DFT results

compound  space group  functional  computed band gap [eV]  observed
rock-salt CaO  Fm-3m  HSEsol  5.20  band gap = 7.0 eV